When unstrained AlAs (zincblende, F-43m) is measured, the electronic permittivity is 8.16. According to DFT (PBEsol), AlAs (-3% biaxial strain in the (001) plane) has a min. optical phonon freq. at Γ (imag. as negative) of 363.3 cm⁻¹ and an average high-frequency dielectric constant of 9.516.
Experiment gives unstrained BaTiO3 (Amm2) a volume of 12.85 Å³/atom (diffraction). At the rigid-ion Morse (force field) level, BaTiO3 in Amm2 (-2.4% biaxial strain in the (001) plane) (remark: doubtful) shows an average volume per atom of 12.4 Å3/atom.